First-principles data

- GeO$_{4}$Zr (Cmmm, No. 65), -0.75% biaxial strain in the (001) plane: HSE06 computed band gap 3.16 eV
- AuGe$_{2}$InO$_{6}$ (R3, No. 146): r2SCAN computed band gap 0.00 eV
- Al$_{2}$NP (Pmn2$_{1}$, No. 31), at 3 GPa: MS-B86bl computed smallest direct gap 0.583 eV
- SiZn$_{2}$ (Fm-3m, No. 225), -2% biaxial strain in the (001) plane: HSE12s volume 17.0 Å³/atom
- Cl$_{2}$MnO$_{2}$Sr$_{2}$ (I4/mmm, No. 139), -0.8% uniaxial strain along [001]: PET-OMat-S (machine-learned potential) volume 19.2 Å³/atom
- SSe$_{3}$Sn$_{4}$ (R-3m, No. 166), -2.4% uniaxial strain along [1-100]: PBEsol lowest optical phonon at the zone centre (negative if imaginary) 34.51 cm⁻¹
- Co$_{3}$IrNb$_{4}$ (I4/mmm, No. 139), -1.5% uniaxial strain along [110]: LDA computed band gap 0.00 eV
- Ca$_{2}$Ga$_{4}$O$_{7}$S (R3m, No. 160): r2SCAN hole mass (harmonic mean over directions) 0.878 m_e
- CGeSi$_{2}$ (P-4m2, No. 115), at 10 GPa: GFN1-xTB (tight binding) density of states within about 0.2 eV of the Fermi level 0.172 states/eV per atom, mean Fermi velocity 3.312 10⁵ m/s
- HfMg$_{6}$O$_{8}$ (Fm-3m, No. 225): r2SCAN+D3(BJ) hole mass (harmonic mean over directions) 1.923 m_e
- BrClS$_{2}$Sn$_{3}$ (Cm, No. 8): PET-OMat-S (machine-learned potential) volume 32.5 Å³/atom
- BaSr4N2Se2 (C2/m), on the lattice of BaSr4N2S2: r2SCAN lowest optical phonon at the zone centre (negative if imaginary) 31.25 cm⁻¹
- N$_{3}$TiZr$_{2}$ (P6$_{3}$/mmc, No. 194): HSE06 density of states within about 0.4 eV of the Fermi level 0.401 states/eV per atom
- C$_{4}$TiV$_{3}$ (Pm-3m, No. 221): HSE06 (remark: doubtful: it includes the strain energy of another functional's geometry) energy of mixing from TiC and VC in the Fm-3m structure 16.77 meV/atom
- Hg2ZnSSe2 (P3m1): HSE06 computed band gap 0.36 eV
- ZnSe (P63/mmc): PET-OMAD-S (machine-learned potential) energy of formation -0.40 eV/atom; vs observed: ZnSe (zincblende, F-43m): formation enthalpy -163.2 kJ/mol (300 K)
- RhRuTa (P6$_{3}$/mmc, No. 194): r2SCAN density 14.17 g/cm³, mean distance to the nearest neighbour 2.591 Å, lattice constant a 4.399 Å, lattice constant c 5.385 Å, mean distance from the Ru site to its 11 nearest neighbours 2.750 Å
- Ba2LaZrO6 (C2/m), at 4 GPa: r2SCAN+SOC volume 16.2 Å³/atom
- Al$_{2}$MgO$_{4}$ (Cmcm, No. 63), +2.25% uniaxial strain along [100]: HSE06+BSE refractive index at 589 nm with excitons 1.813; vs observed: unstrained Al2MgO4 (Fd-3m): refractive index 1.72 (mean index)
- Al$_{2}$Ga$_{2}$N$_{3}$P (Cmm2, No. 35), +0.5% biaxial strain in the (001) plane: PBEsol (remark: without LO-TO splitting) top optical phonon 593 cm-1
- wurtzite GaAs (P63mc): PET-OMAD-S (machine-learned potential) volume 22.7 Å³/atom; vs observed: GaAs (F-43m): volume 22.59 Å³/atom (diffraction)
- S$_{7}$TeTi$_{4}$ (R3m, No. 160): HSE06 energy of formation -1.36 eV/atom
- NbRu$_{2}$Ti (Fm-3m, No. 225): HSE06 volume 14.9 Å³/atom
- Al$_{4}$Ir$_{5}$Zn (P4/mmm, No. 123): PBEsol (remark: without LO-TO splitting) top optical phonon 442 cm-1
- Pt3Ni2In (P4/mmm), on the lattice of Pt3Ni2Au: LDA density of states within about 0.2 eV of the Fermi level 1.146 states/eV per atom, spin polarisation near the Fermi level -39.95 %, largest spin moment on one atom 0.541 μB
- F$_{6}$KTa (R-3m, No. 166), on the lattice of TlTaF6: TASK computed band gap 7.76 eV
- AlIn$_{2}$LaO$_{6}$ (R-3, No. 148): AM05 volume 14.1 Å³/atom
- SSeZn$_{2}$ (P-4m2, No. 115), +0.8% biaxial strain in the (001) plane: Stillinger-Weber (force field) volume 21.5 Å³/atom
- OsSeTe (Pmn2$_{1}$, No. 31): r2SCAN volume 20.9 Å³/atom
- CdS$_{2}$SeZn$_{2}$ (C222, No. 21), +1% biaxial strain in the (001) plane: HISS (remark: without LO-TO splitting) top optical phonon 325 cm-1
- Al$_{2}$BaSe$_{2}$Te$_{2}$ (Cccm, No. 66): PBEsol energy of formation -1.06 eV/atom
- HgMg$_{4}$S$_{2}$Se$_{3}$ (R3m, No. 160): r2SCAN+rVV10 mean electron mass 0.18 m_e